BaW2O6(TeO3) (Pnma): calculated and measured properties

### Volume
| source | value | notes |
|---|---|---|
| r2SCAN | 14.92 Å³/atom | calculated |
| HSEsol | 14.44 Å³/atom | calculated |
| lab | 14.80 Å³/atom | 296 K, diffraction |